Task: estimate the TPSS result for molybdenum mononitride (MoN) in P63/mmc, #194 (under 6 GPa).
Answer: cell volume per atom 9.9 A^3/atom
As measured, MoN (P63mc) at ambient pressure has a volume of 10.01 Å³/atom (diffraction).